Calculated properties

EAM (force field) gives 4H-Au (P63/mmc) (-1.5% uniaxial strain along [0001]) a volume of 16.9 Å³ per atom. When unstrained Au (Fm-3m) is measured, the volume is 16.88 Å³/atom (293 K, diffraction). PET-OMat-S (machine-learned potential) predicts that dhcp Pd (+1% biaxial strain in the (0001) plane) has a lowest optical phonon at the zone centre (negative if imaginary) of 54.58 cm⁻¹. PBE+D3(BJ) gives SbVAs2Cl2 (P-6m2, hexagonal) (remark: doubtful) a density of states within about 0.2 eV of the Fermi level of 0.322 states/eV per atom and a spin polarisation near the Fermi level of 21.93 %. WC predicts that a two-dimensional structure of TaSe2 (-1.5% uniaxial strain along a shortest lattice vector) has a density of states within about 0.2 eV of the Fermi level of 0.792 states/eV per atom. HSE06 predicts that a sheet of CdF2 has a calculated smallest direct gap of 5.992 eV. LDA predicts that Co3Au3PdZn (P4mm, tetragonal) has a magnetic moment of 0.67 μB per atom. PBE gives a two-dimensional structure of ordered Sn0.75Ge0.25Se a lattice constant a of 7.226 Å, a mean distance to the nearest neighbour of 2.764 Å and a height between the outermost atoms of 2.490 Å. r2SCAN predicts that Nb3AsP2 (Cc, monoclinic) has an energy relative to the C2 order of 1.234 meV/atom.